Computed values

(001) rutile-type palladium(II) fluoride surface, thickness t = 5.2 Å; DFT-PBE; work function: 5.65 eV
wurtzite gallium nitride; DFT-PBEsol; mean atomic volume: 11.4 Å^3/atom; vs expt.: volume 11.52 Å³/atom (diffraction)
(11-20) C1 Si6 Sn1 surface (R3m, #160), thickness t = 7.5 Å; DFT-PBE; average nearest-neighbor distance: 2.128 Å; film thickness t from the outermost nuclear positions: 5.859 Å; closest atom–atom distance: 1.901 Å
CdO, (110) film, about 9 Å thick, with Ni for the outermost Cd; DFT-r2SCAN (remark: doubtful); ionization potential: 5.41 eV
ordered W₀.₅Mo₀.₅Si₂ (C2/m, #12); DFT-PBE; DOS within ~0.4 eV of E_F: 0.120 states/eV per atom
As1 P1, (11-20)-oriented film, ~9 Å thick, outermost As replaced by Sb; DFT-r2SCAN (remark: doubtful: the cells may differ in a second way, such as a distortion that only some of them made, so their differences needn't come from the stated change); calculated VBM–CBM gap: 0.00 eV
sodium platinum carbide Na₂PtC₂ (P-3m1, #164), (11-20) surface plane, thickness t = 9.1 Å; DFT-r2SCAN; calculated VBM–CBM gap: 0.26 eV
akimotoite (MgSiO3) (R-3), (11-20) surface, 4.7 Å film; PBE+D3; electron affinity χ: 2.82 eV
VSe2 (P-3m1); optB88-vdW; DOS within ~0.4 eV of E_F: 0.618 states/eV per atom; highest spin moment of any atom: 0.694 μB
(001) ordered W₀.₅Mo₀.₅ surface (P2₁/m, #11), thickness t = 5.2 Å; AM05; DOS within ~0.2 eV of E_F: 1.055 states/eV per atom
Nb4As3P (C2), C substituting for As (site 2 of 2), 1 in 12; PET-OMat-S (machine-learned potential); ΔE_sub: 1.77 eV
Ba2CaF6 (P-3m1); DFT-PBEsol; min. optical phonon freq. at Γ (imag. as negative): 60.91 1/cm
niobium platinum silicide NbPt₂Si₃ (Pmc2₁, #26), Ge_{Si} center (next to 1 Nb, 5 Pt and 2 Si), 1 out of 12; DFT-PBE; DOS within ~0.4 eV of E_F: 0.308 states/eV per atom
MoCrAl (I4mm); DFT-PBE (remark: doubtful); bulk modulus: 184 GPa
face-centered cubic nickel; WC; DOS within ~0.2 eV of E_F: 1.611 states/eV per atom; mean Fermi speed: 2.921 10⁵ m/s; degree of spin polarisation around E_F: -78.73 %; highest spin moment of any atom: 0.661 μB; vs expt.: ordered moment 0.6 μB (fcc, for Ni, 0 K, neutron diffraction)
Cd4 Mg1 S1 Se5 Zn1 (Pm, #6); MACE-MPA-0 (machine-learned potential); transverse sound velocity v_t of the polycrystalline aggregate: 1.789 km s⁻¹; Debye temperature from elastic wave velocities: 197.3 K
cesium selenide Cs₂Se₃ (Cmc2₁, #36); PET-MAD-S 1.6 (machine-learned potential); mean atomic volume: 38.9 Å^3/atom; vs expt.: volume 37.86 Å³/atom (diffraction)
Ga2AsSb (P3m1), neutral As interstitial, 36-atom cell; DFT-PBEsol; calculated energy gap between occupied and unoccupied states: 0.000 eV
zinc metasilicate (R32, #155); rigid-ion Morse (force field); bulk modulus: 220 GPa; vs expt.: ZnSiO3 (clinopyroxene P21/c): bulk modulus 68 GPa (high-pressure phase)
GaTeCl (Pnnm); PBE+D4 (remark: doubtful: it includes the strain energy of another functional's geometry); ΔH_f: -0.77 eV/atom
(100) zinc metastannate surface (C2/m, #12), thickness t = 12.6 Å; SevenNet-0 (machine-learned potential); E_surf: 0.56 J/m2
ordered Cu₂Sb₀.₅As₀.₅ (P4mm, #99); DFT-PBEsol; lattice constant a: 3.867 Å; cell length c: 5.946 Å
(001) β-TaNO surface (P2₁/c, #14), thickness t = 7.6 Å; DFT-PBE (remark: doubtful: it includes the strain energy of another functional's geometry); E_surf: 1.47 J/m2
TiMo2Si6 (C222), neutral Ti vacancy, 36-atom cell; DFT-PBE; DOS within ~0.4 eV of E_F: 0.304 states/eV per atom